ordered GeI0.5Cl1.5 [Pm]; HSE06; calculated electronic band gap: 3.29 eV
CsSrBiO3 [P-3m1]; DD-r2SCANH with spin-orbit coupling; calculated electronic band gap: 5.15 eV
Tl2Te [Fm-3m]; HSE06; calculated electronic band gap: 0.00 eV
TiVW4 [P4/mmm]; r²SCAN; calculated electronic band gap: 0.00 eV
zircon-type HfSiO4; r2SCAN+rVV10; calculated electronic band gap: 6.02 eV; vs expt.: HfSiO4 (amorphous): band gap = 6.0 eV
Rb2PtSb2 [Cmcm]; HSE06; calculated electronic band gap: 1.20 eV
CdIBr [C2/m]; r2SCAN+rVV10; calculated electronic band gap: 2.84 eV
PtI3 [C2/c]; HSE06; calculated electronic band gap: 1.01 eV
K3NaBaSb2 [R3m]; r2SCAN+rVV10; calculated electronic band gap: 1.22 eV
NbMoO5(OH) [Pc]; r2SCANh; calculated electronic band gap: 3.85 eV
Hg2AuSbF6 [R3]; r2SCAN+rVV10; calculated electronic band gap: 0.00 eV
BaSrHfSnO6 [F-43m]; HSE06; calculated electronic band gap: 5.87 eV
ZnGaSiAs3 [Cm]; HSE06; calculated electronic band gap: 0.95 eV
CuSi2BAs4 [I-4]; r²SCAN; calculated electronic band gap: 0.41 eV
PtGeS [P213]; r2SCAN+rVV10; calculated electronic band gap: 1.23 eV
Ho2ZnTiO6 [P21/m]; HSE06 (remark: 4f levels left out); calculated electronic band gap: 4.07 eV
NaCu3TiSe4 [P-43m]; HSE06; calculated electronic band gap: 2.40 eV
Al3AsSe3 [Cm]; HSE06; calculated electronic band gap: 1.98 eV
RePtB [R-3m]; r²SCAN; calculated electronic band gap: 0.00 eV
Ba2Ca2Rh3H12 [Fmmm]; PBEsol; calculated electronic band gap: 0.00 eV
Nb4CoBe [C2]; r²SCAN; calculated electronic band gap: 0.00 eV
KBaGeP2 [Fmmm]; HSE06; calculated electronic band gap: 1.02 eV
BaTaO2N [Ima2], start: r²SCAN; GW (G0W0 from r2SCAN); calculated electronic band gap: 2.52 eV; vs expt.: BaTaO2N (perovskite, Pm-3m): optical gap = 1.9 eV (powder, 298 K, diffuse reflectance onset)
orthorhombic K2SO4; HSE06; calculated electronic band gap: 7.37 eV
MgPdI6 [P312]; HSE06; calculated electronic band gap: 1.05 eV
RbBiTi2O6 [R3m]; HSE06; calculated electronic band gap: 4.09 eV
PbS [Immm]; G0W0 with spin-orbit coupling; calculated electronic band gap: 1.14 eV; vs expt.: PbS (Fm-3m): band gap = 0.4 eV (298 K)
LaOI [R-3m]; r2SCAN+D4; calculated electronic band gap: 2.65 eV; vs expt.: LaOI (P4/nmm): optical gap = 4.82 eV (powder, diffuse reflectance edge)
InZrTe2 [P-6m2]; r²SCAN; calculated electronic band gap: 0.00 eV
KGaF3 [P-31m]; HSE06; calculated electronic band gap: 6.37 eV
antifluorite K2O [Fm-3m]; HSE06; calculated electronic band gap: 3.23 eV
Na4Sb(PO4)3 [R32]; HSE06; calculated electronic band gap: 5.05 eV